First-principles data

Q: What does DFT-PBEsol give for In substituting for Cu in MgMnCu2S4 (space group I-42m) (1 in 8)?
A: The a-axis length is 5.376 Å, the cell parameter along the c axis is 10.55 Å, the average bond length at the dopant site (4 nearest neighbors) is 2.464 Å and the relative change in volume per atom is 3.451 %.

Q: What does DFT (r2SCAN) give for ordered AlAs$_{0.25}$Sb$_{0.75}$ (space group I$\bar{4}$2m)?
A: The a-axis length is 6.053 Å and the cell parameter along the c axis is 24.18 Å.

Q: What does DFT-PBEsol give for Pb4Cd2SnTe7 (space group Cm)?
A: The a-axis length is 7.719 Å, the b-axis lattice constant is 4.455 Å and the cell parameter along the c axis is 25.50 Å.

Q: What does DFT (r2SCAN) give for GaZr$_{2}$C (space group R3m)?
A: The a-axis length is 3.317 Å, the cell parameter along the c axis is 21.45 Å, the density ρ is 6.437 g/cm^3, the avg. NN distance r$_{NN}$ is 2.467 Å and the shortest nearest-neighbor distance is 2.278 Å.

When NaBa3Ru2O9 (P63/mmc) is measured, a = 5.873, c = 14.468 Å (293 K, diffraction).
Task: estimate the DFT (r2SCAN) result for NaBa3Ru2O9 (space group P63/mmc) (remark: not the ground state).
Answer: a-axis length 5.864 Å and cell parameter along the c axis 14.51 Å

Task: estimate the DFT-PBEsol result for Pt$_{Pd}$ (site 2 of 4) in BiPd$_{9}$Fe$_{2}$ (space group P4/mmm) (1/18 substitution).
Answer: a-axis length 3.919 Å, cell parameter along the c axis 11.70 Å, average bond length at the dopant site (12 nearest neighbors) 2.722 Å and relative change in volume per atom 0.094 %

Task: estimate the DFT (r2SCAN) result for W substituting for Ti in Ti2CGe (space group R-3m) (1 in 14).
Answer: a-axis length 3.087 Å, cell parameter along the c axis 19.49 Å, average bond length at the dopant site (3 nearest neighbors) 2.092 Å and relative change in volume per atom -0.157 %

Task: estimate the DFT (r2SCAN) result for Rh$_{3}$TiHf$_{2}$ (space group P4/mmm).
Answer: a-axis length 3.087 Å, cell parameter along the c axis 10.28 Å, density ρ 12.09 g/cm^3, avg. NN distance r$_{NN}$ 2.740 Å and shortest nearest-neighbor distance 2.661 Å

Q: What does DFT (r2SCAN) give for Ga2Al2N3P (space group R3m)?
A: The a-axis length is 3.281 Å and the cell parameter along the c axis is 33.04 Å.

Task: estimate the DFT (r2SCAN) result for Bi$_{Zn}$ in ZnTi$_{2}$N (space group P6$_{3}$/mmc) (1/8 substitution).
Answer: a-axis length 3.016 Å, cell parameter along the c axis 13.42 Å, average bond length at the dopant site (12 nearest neighbors) 2.950 Å and relative change in volume per atom 1.642 %

Task: estimate the DFT (r2SCAN) result for SnPd$_{2}$P (space group Pnma).
Answer: a-axis length 13.80 Å, b-axis lattice constant 3.739 Å and cell parameter along the c axis 5.513 Å

In the lab, YC2 (I4/mmm) shows a density of 4.58 g/cm³ (X-ray density).
Q: What does DFT-PBEsol give for YC$_{2}$ (yttrium dicarbide) (space group Fmmm)?
A: The a-axis length is 5.122 Å, the b-axis lattice constant is 5.126 Å, the cell parameter along the c axis is 6.151 Å, the density ρ is 4.645 g/cm^3, the avg. NN distance r$_{NN}$ is 1.676 Å and the average distance from Y to its 10 nearest neighbors is 2.600 Å.

Task: estimate the DFT (r2SCAN) result for Ag$_{Ni}$ (site 1 of 2) in Al$_{6}$Cu$_{3}$Ni$_{2}$Pt (space group P4mm) (1/8 substitution).
Answer: a-axis length 2.943 Å, cell parameter along the c axis 17.95 Å, average bond length at the dopant site (14 nearest neighbors) 2.743 Å and relative change in volume per atom 1.569 %

Q: What does r²SCAN+D3(BJ) give for Sn$_{3}$Zr$_{2}$S$_{3}$Se$_{7}$ (space group Cm)?
A: The a-axis length is 23.59 Å, the b-axis lattice constant is 3.757 Å and the cell parameter along the c axis is 8.884 Å.

Task: estimate the DFT (r2SCAN) result for S$_{Te}$ (3-fold site) in Sb$_{4}$Te$_{3}$ (space group R$\bar{3}$m) (8.33% S doping).
Answer: a-axis length 4.287 Å, cell parameter along the c axis 43.55 Å, average bond length at the dopant site (3 nearest neighbors) 2.692 Å and relative change in volume per atom -0.980 %

Task: estimate the DFT (r2SCAN) result for In$_{4}$NP$_{3}$ (space group P3m1).
Answer: a-axis length 4.020 Å and cell parameter along the c axis 13.19 Å

Q: What does hybrid DFT (HSE06) give for V2OF4 (space group P-1)?
A: The a-axis length is 4.848 Å, the b-axis lattice constant is 5.578 Å and the cell parameter along the c axis is 6.744 Å.

Task: estimate the DFT (r2SCAN) result for Mo$_{Ta}$ in Mn$_{3}$Ta$_{2}$Ge (space group R$\bar{3}$m) (1/8 substitution).
Answer: a-axis length 4.887 Å, cell parameter along the c axis 11.99 Å, average bond length at the dopant site (16 nearest neighbors) 2.889 Å and relative change in volume per atom -0.966 %

Q: What does DFT (r2SCAN) give for Zr$_{Hf}$ (site 5 of 5) in Ti$_{2}$Hf$_{5}$C$_{3}$N$_{4}$ (space group R3m) (6.67% Zr doping)?
A: The a-axis length is 3.188 Å, the cell parameter along the c axis is 54.40 Å, the average bond length at the dopant site (6 nearest neighbors) is 2.309 Å and the relative change in volume per atom is 0.204 %.

Q: What does DFT-PBEsol give for Si$_{Mg}$ in VMg$_{2}$O$_{4}$ (space group Fd$\bar{3}$m) (1/8 substitution)?
A: The a-axis length is 8.283 Å, the average bond length at the dopant site (6 nearest neighbors) is 1.826 Å and the relative change in volume per atom is -1.583 %.

Task: estimate the DFT (r2SCAN) result for Rh$_{Si}$ in zinc-blende Si$_{0.5}$Ge$_{0.5}$ (1/16 substitution).
Answer: a-axis length 5.543 Å, average bond length at the dopant site (4 nearest neighbors) 2.389 Å and relative change in volume per atom -0.032 %

Q: What does DFT (r2SCAN) give for Zn$_{Cu}$ in AlCuCoTi (space group F$\bar{4}$3m) (1/8 substitution)?
A: The a-axis length is 5.888 Å, the average bond length at the dopant site (8 nearest neighbors) is 2.577 Å and the relative change in volume per atom is 0.455 %.

Task: estimate the DFT (r2SCAN) result for Cu$_{Fe}$ (site 1 of 2) in Fe$_{3}$O$_{4}$ (ferroferric oxide) (space group Amm2) (1/18 substitution).
Answer: a-axis length 9.864 Å, b-axis lattice constant 2.791 Å, cell parameter along the c axis 9.788 Å, average bond length at the dopant site (6 nearest neighbors) 2.158 Å and relative change in volume per atom 0.151 %

Task: estimate the DFT (r2SCAN) result for Au$_{Ru}$ (site 4 of 4) in ordered Ta$_{0.5}$Nb$_{0.5}$Ru$_{2}$Rh (space group Pmm2) (1/16 substitution).
Answer: a-axis length 3.868 Å, b-axis lattice constant 3.896 Å, cell parameter along the c axis 7.735 Å, average bond length at the dopant site (12 nearest neighbors) 2.787 Å and relative change in volume per atom 0.649 %

Q: What does DFT-PBEsol give for Ru substituting for Fe in D019 Fe3Ge (space group P63/mmc) (1 in 18)?
A: The a-axis length is 5.076 Å, the cell parameter along the c axis is 4.158 Å, the average bond length at the dopant site (12 nearest neighbors) is 2.575 Å and the relative change in volume per atom is 1.447 %.

Q: What does DFT (r2SCAN) give for Hf$_{Ti}$ (site 2 of 3) in Pt$_{3}$Ti$_{4}$ (space group R$\bar{3}$) (1/16 substitution)?
A: The a-axis length is 12.03 Å, the cell parameter along the c axis is 5.359 Å, the average bond length at the dopant site (14 nearest neighbors) is 2.946 Å and the relative change in volume per atom is 0.891 %.

Task: estimate the DFT-PBEsol result for Cd substituting for Ga in Ca3Ag3Ga (space group P-1) (1 in 4).
Answer: a-axis length 4.361 Å, b-axis lattice constant 5.942 Å, cell parameter along the c axis 14.42 Å, average bond length at the dopant site (4 nearest neighbors) 2.773 Å and relative change in volume per atom 1.058 %

Q: What does DFT-PBEsol give for Sb substituting for Te in MnZn3Te4 (space group P-42m) (1 in 16)?
A: The a-axis length is 6.073 Å, the cell parameter along the c axis is 6.116 Å, the average bond length at the dopant site (4 nearest neighbors) is 2.598 Å and the relative change in volume per atom is -0.398 %.

Q: What does r²SCAN+D3(BJ) give for TiN$_{3}$Cl$_{3}$ (space group P$\bar{1}$)?
A: The a-axis length is 5.789 Å and the cell parameter along the c axis is 7.506 Å.

Q: What does DFT-PBEsol give for Ni$_{3}$PtFe$_{2}$V$_{2}$ (space group I4mm)?
A: The a-axis length is 3.577 Å, the cell parameter along the c axis is 14.66 Å, the density ρ is 10.35 g/cm^3, the avg. NN distance r$_{NN}$ is 2.508 Å and the average distance from Fe to its 12 nearest neighbors is 2.537 Å.

Q: What does DFT (r2SCAN) give for As substituting for S (site 3 of 4) in PbCd7S8 (space group Amm2) (6.25% As)?
A: The a-axis length is 8.471 Å, the b-axis lattice constant is 8.416 Å, the cell parameter along the c axis is 11.91 Å, the average bond length at the dopant site (4 nearest neighbors) is 2.620 Å and the relative change in volume per atom is 0.084 %.

Q: What does DFT (r2SCAN) give for Nb$_{Mg}$ in hexagonal magnesium diboride (1/8 substitution)?
A: The a-axis length is 3.068 Å, the cell parameter along the c axis is 3.482 Å, the average bond length at the dopant site (12 nearest neighbors) is 2.469 Å and the relative change in volume per atom is -0.775 %.